{"compound": "KH₂PO₃Te", "space_group": "Cm, #8", "system": "ε_[010] = +1.2%, uniaxial", "method": "r2SCAN", "E_strain [meV per atom]": 0.224, "axial stress under uniaxial loading (tensile positive) [GPa]": 0.500}
{"compound": "HfSiC₂", "space_group": "P6₃mc, #186", "method": "PBE0", "calculated lowest direct bandgap [eV]": 2.549}
{"compound": "Sc₂B₂SbP₃", "space_group": "Fmm2, #42", "method": "PET-OMat-S (machine-learned potential)", "volume per atom [Å³ per atom]": 18.7}
{"compound": "Zn₄InScO₇", "space_group": "P6₃/mmc, #194", "method": "LDA", "remark": "doubtful: it includes the strain energy of another functional's geometry", "E_form [eV per atom]": -2.03}
{"compound": "TaSnS₈", "space_group": "P422, #89", "method": "PBE", "E_form [eV per atom]": -0.26}
{"compound": "Sn₂Ge₂SeTe₃", "space_group": "Cm, #8", "method": "revPBE", "harmonic average of the effective mass of holes over crystal directions [m_0]": 0.433}
{"compound": "Ga₃P₂Sb", "space_group": "P3m1, #156", "system": "lattice fixed to that of In₃P₂Sb", "method": "PET-OMat-S (machine-learned potential)", "remark": "without LO-TO splitting", "highest optical phonon frequency at Γ [1/cm]": 266, "experimental value": "Ga3P2Sb (alloy, F-43m): highest zone-centre phonon = 335 cm⁻¹ (film, Raman scattering)"}
{"compound": "YCu₂Lu", "space_group": "Fm3̄m, #225", "method": "r2SCAN", "bulk elastic modulus [GPa]": 80}
{"compound": "MnCdTe₂", "space_group": "R3m, #160", "method": "PET-OMat-S (machine-learned potential)", "remark": "not the ground state", "E_form [eV per atom]": -0.28}
{"compound": "Fe₂AlB₂ MAB phase", "method": "r2SCAN", "magnetization M [μB per atom]": 0.59, "experimental value": "saturation moment per atom = 0.48 μB (2 K, saturation magnetisation)"}
{"compound": "In₄Al₂As₅Sb", "space_group": "Cm, #8", "system": "+2% (100) biaxial strain, out-of-plane dimension fixed", "method": "r2SCAN", "avg. NN distance r_NN [Å]": 2.568, "min. As–1NN distance [Å]": 2.462, "distance from As to its farthest first-shell neighbor [Å]": 2.700}
{"compound": "bismuth triselenide", "system": "ultrathin sheet", "method": "LDA+SOC", "calculated lowest direct bandgap [eV]": 0.856}